| compound | space group | case | functional | remark | result | measured |
|---|---|---|---|---|---|---|
| lanthanum nickel dicarbide (LaNiC2) | No. 38 | (010) facet, slab thickness = 4.6 Å | DFT (PBE) | - | density of states within about 0.2 eV of the Fermi level 0.740 states/eV per atom | - |
| YP | Fm-3m | (001) surface, 8.4 Å film | rev-vdW-DF2 | - | theoretical band gap 0.00 eV | bulk YP (Fm-3m): band gap 1.0 eV |
| CaLi2GeSO3 | No. 8 | - | PBEsol+D3(BJ) | - | theoretical widest gap near the Fermi level 3.491 eV; theoretical gap between filled and empty levels 3.491 eV | - |
| sodium cobalt chloride (NaCoCl3) | No. 63 | - | DFT (PBEsol) | - | largest spin moment on one atom 2.465 μB | - |
| scandium indium nitride (Sc3In2N5) | No. 71 | - | DFT (LDA) | doubtful: it includes the strain energy of another functional's geometry | formation energy -1.40 eV/atom | - |
| A15 V3Ge | No. 223 | arsenic on the germanium site (As_Ge), 12.5% As substitution | DFT (r2SCAN) | doubtful | density of states within about 0.4 eV of the Fermi level 0.992 states/eV per atom | - |
| Ge2Si3 | No. 44 | - | GFN1-xTB (tight binding) | - | theoretical gap between filled and empty levels 0.178 eV | - |
| Ti2HfGeO8 | No. 10 | fluorine on the oxygen site (F_O) (next to 1 Ge and 2 Ti), 1 out of 16 | DFT (PBE) | doubtful: the moment doesn't fit the electron count, so bands are partly filled on this k-mesh | net spin moment of the cell 0.784 μB; largest spin moment on one atom 0.210 μB | - |
| GeSiN2O | No. 8 | - | DFT (PBEsol) | - | lattice constant a 5.637 Å; lattice constant b 9.111 Å; lattice constant c 4.994 Å; density 3.749 g/cm³; mean distance to the nearest neighbour 1.712 Å; β of the conventional cell 90.50 ° | - |
| Ga3In3S2Se4 | No. 8 | freestanding sheet, 1-layer | HSE06@PBE | doubtful | electron affinity 3.94 eV | - |
| intermetallic SrGa2Al2 | No. 12 | (010) facet, slab thickness = 8.8 Å | DFT (PBEsol) | - | mean distance to the nearest neighbour 2.766 Å; distance between the film's outermost nuclei 7.016 Å; shortest distance between two atoms 2.587 Å | - |
| germanium(IV) nitride (Ge3N4) | No. 220 | neutral nitrogen vacancy (V_N), periodic cell with 28 atoms | hybrid DFT (HSE06) | - | theoretical widest gap near the Fermi level 1.879 eV; theoretical gap between filled and empty levels 0.000 eV | - |
| D022 ZrAl3 | I4/mmm | Hg substituting for Al (site 2 of 2), 1 in 27 | DFT (PBE) | - | substitution energy 0.98 eV | - |
| hcp cobalt metal | No. 194 | gold on a lattice site (Au_Co), 2.78% Au substitution | DFT (PBEsol) | - | density of states within about 0.4 eV of the Fermi level 0.957 states/eV per atom; spin polarisation near the Fermi level -53.98 %; net spin moment of the cell 56 μB; largest spin moment on one atom 1.622 μB | - |
| PdCu3 | R-3m | under -1% of biaxial strain in the (111) plane | DFT (r2SCAN) | - | density of states within about 0.4 eV of the Fermi level 0.329 states/eV per atom | - |
| cesium gold oxide (CsAuO) | No. 139 | - | SevenNet-l3i5 (machine-learned potential) | - | bulk modulus 23 GPa | - |
| Sn2CGe | R3m | - | SevenNet-0 (machine-learned potential) | doubtful: it relaxed to a cell whose proportions differ from the given one's by over 8% | formation energy 0.63 eV/atom | - |
| Ga2Al2PSb3 | No. 38 | - | PET-OMAD-S (machine-learned potential) | - | formation energy -0.16 eV/atom | - |
| gold (Au) | - | (111) facet, slab thickness = 7.1 Å | DFT (PBEsol) | - | density of states within about 0.2 eV of the Fermi level 0.319 states/eV per atom | - |
| intermetallic La2Zn17 | No. 166 | calcium on the lanthanum site (Ca_La), 1 out of 4 | PET-MAD-S 1.6 (machine-learned potential) | - | substitution energy 0.74 eV | - |
| InGa2AlO6 | R3 | - | DFT (r2SCAN) | - | lattice constant a 5.072 Å; lattice constant c 13.65 Å | - |
| gallium(III) nitride (GaN) | - | - | DFT (PBE) | - | volume 11.8 Å³/atom | volume 11.52 Å³/atom (diffraction) |
| cesium hexaiodozirconate (Cs2ZrI6) | No. 225 | (111) facet, slab thickness = 20.0 Å | DFT (PBEsol) | - | surface energy 0.06 J/m2 | - |
| Li2AsPSe4 | P1 | - | PET-MAD-S 1.6 (machine-learned potential) | - | transverse speed of sound in a polycrystal 1.910 km/s; elastic Debye temperature 223.1 K | - |
| corundum-type In2O3 | R-3c | (0001) surface, 12.1 Å film | HSE06@PBE | - | ionization energy 7.53 eV | In2O3 (Ia-3): ionisation energy 8.15 eV |
| intermetallic Hf4PdCd | No. 12 | (100) facet, slab thickness = 17.8 Å | DFT (PBE) | - | work function 3.93 eV | - |
| sodium thallide (NaTl) | - | (110) thin film, thickness of about 8 Å, with substitution of the outermost Na by La | DFT (LDA) | - | density of states within about 0.2 eV of the Fermi level 0.667 states/eV per atom | - |
| GeCSi10 | No. 8 | - | DFT (PBEsol) | - | theoretical band gap 0.00 eV | - |
| aluminum gallium arsenide (Al4GaAs5) | No. 8 | - | DFT (r2SCAN) | - | hole mass (harmonic mean over directions) 0.235 m_e | - |
| tantalum niobium carbide (TaNb3C4) | No. 12 | hydrogen on the carbon site (H_C) (next to 4 Nb and 2 Ta), 6.25% H substitution | DFT (PBEsol) | - | lattice constant a 10.42 Å; lattice constant b 3.141 Å; lattice constant c 5.444 Å; mean distance from the doped site to its 6 nearest neighbours 2.295 Å; change in volume per atom -0.284 % | - |
| Y3LiS3Te2 | No. 189 | - | DFT (PBE) | - | hole mass (harmonic mean over directions) 0.625 m_e; elastic constant C11 46.44 GPa; elastic constant C12 37.99 GPa; elastic constant C13 17.76 GPa; elastic constant C33 48.24 GPa; elastic constant C44 -0.28 GPa | - |
| TiSi2-type titanium digermanide | - | (010) facet, slab thickness = 6.4 Å | optB88-vdW | - | density of states within about 0.2 eV of the Fermi level 0.501 states/eV per atom | - |